Calculated properties

PET-OMat-S (machine-learned potential) gives SnAg5 [R32] a B_0 of 77 GPa. DFT-PBEsol gives TiCdK2O4 [I-4] a B_0 of 44 GPa. MACE-MPA-0 (machine-learned potential) predicts that AlIn4Sb2As3 [R3m] has a B_0 of 48 GPa. MACE-MPA-0 (machine-learned potential) gives Cd2SiTe4 [I-42m] (on the lattice of Hg2SiTe4) a B_0 of 20 GPa. DFT-r2SCAN gives CuY2O4 [I4/mmm] a B_0 of 161 GPa. MACE-MPA-0 (machine-learned potential) predicts that InHf4C3 [P6_3/mmc] has a B_0 of 185 GPa. SevenNet-0 (machine-learned potential) gives AgPt3Hf4 [Pm] a B_0 of 129 GPa. PET-OMat-S (machine-learned potential) predicts that AlGaB2As4 [Ima2] has a B_0 of 86 GPa. DFT-r2SCAN gives PdCo2Fe9 [P4/mmm] a B_0 of 186 GPa. DFT-PBEsol gives W8Pt [I4/mmm] a B_0 of 314 GPa. SevenNet-l3i5 (machine-learned potential) gives Cs2LiRhF6 [P-3m1] a B_0 of 20 GPa. MACE-MPA-0 (machine-learned potential) gives Al4Ni5Ta [P4/mmm] a B_0 of 176 GPa. DFT-HSE06 gives GdAgOS [P4/nmm] a B_0 of 83 GPa. GFN1-xTB (tight binding) gives CrRu8 [I4/mmm] a B_0 of 219 GPa. PET-OMat-S (machine-learned potential) gives Ta3Re4Si [Pmmm] a B_0 of 268 GPa. DFT-r2SCAN gives AlTlRh4Sc2 [P4/mmm] a B_0 of 169 GPa. DFT-PBEsol predicts that SnAuBa [Pnma] has a B_0 of 51 GPa. PET-OMat-S (machine-learned potential) gives NiIr3 [P4/mmm] a B_0 of 294 GPa. PET-MAD-S 1.6 (machine-learned potential) predicts that K4HF3 [Pm-3m] has a B_0 of 29 GPa. DFT-HSE06 gives Zn5Mo [P-62m] a B_0 of 106 GPa. PET-OMat-S (machine-learned potential) predicts that Mg3HgS3Te [R3m] (lattice fixed to that of HgCd3S3Te) has a B_0 of 31 GPa. SevenNet-l3i5 (machine-learned potential) predicts that Sc8AsP5Te2 [Immm] has a B_0 of 83 GPa. EAM (force field) gives AuPtMo [Cmmm] a B_0 of 156 GPa. DFT-HSE06 predicts that Ru3Hf5 [P4/mmm] (lattice fixed to that of Ti5Ru3) has a B_0 of 348 GPa. PET-OMat-S (machine-learned potential) predicts that Mo3Ta [Fm-3m] has a B_0 of 236 GPa. PET-MAD-S 1.6+D3(BJ) (machine-learned potential) predicts that In4Ga2Te3Se3 [P3m1] has a B_0 of 22 GPa. PET-OMat-S (machine-learned potential) gives AlKSTe [I2_12_12_1] a B_0 of 24 GPa. rVV10 gives ReLi2I6 [P-31m] (remark: not the ground state) a B_0 of 16 GPa. optPBE-vdW predicts that ZrRuFeSi [F-43m] has a B_0 of 202 GPa. MACE-MPA-0 (machine-learned potential) predicts that Pr2SeH4 [R-3m] has a B_0 of 74 GPa. DFT-HSE06 predicts that Hf2RuNiBi2 [I-42d] has a B_0 of 134 GPa. EAM (force field) gives D022 titanium trialuminide (remark: doubtful: it relaxed to a cell whose proportions differ from the given one's by over 8%) a B_0 of 49 GPa. As measured, TiAl3 (I4/mmm) has a bulk modulus of 97 GPa (ultrasonic pulse echo).